Nd3Pt7Sb4 (C2/m): theory against experiment

### Volume
| source | value | notes |
|---|---|---|
| measured | 20.31 Å³/atom | diffraction |
| r²SCAN | 20.9 Å³/atom | calculated |